Ag2AsOF5 (space group Imm2), +2% biaxial strain in the (001) plane
functional: HSE
calculated E_gap: 3.32 eV

C12H18Cd2Cl4N6Te2 (space group P-1)
functional: B3PW91
calculated E_gap: 3.20 eV

ordered Ga0.5In1.5NSb (space group Pm)
functional: DFT-LDA
calculated E_gap: 0.00 eV

monoclinic Cu2S3Si
functional: HSE
calculated E_gap: 2.60 eV
expt.: band gap = 2.56 eV (powder)

C3Sc4 (space group I-43d), +0.5% biaxial strain parallel to (001)
functional: HSE
calculated E_gap: 1.05 eV

C8H10ClN3O (space group P-1), under an applied pressure of 0.5 GPa
functional: r2SCAN+D3(BJ)
calculated E_gap: 2.98 eV

TiPo (space group P63/mmc)
functional: GGA-PBEsol
calculated E_gap: 0.00 eV

Rh2Si2U (space group P4/nmm)
functional: r²SCAN
calculated E_gap: 0.00 eV

Y5Lu3Sb8 (space group R-3m)
functional: r²SCAN
calculated E_gap: 0.00 eV

ZnSe (space group R3m)
functional: GGA-PBEsol
calculated E_gap: 1.27 eV
expt.: ZnSe (F-43m): band gap = 2.6 eV (300 K)

C13H11Br2N2Sb (space group Cm), -1% biaxial strain in the (001) plane
functional: TASK
calculated E_gap: 2.49 eV

C4H10F4GeS2 (space group P21/c)
functional: GW (G₀W₀@r2SCAN)
calculated E_gap: 7.72 eV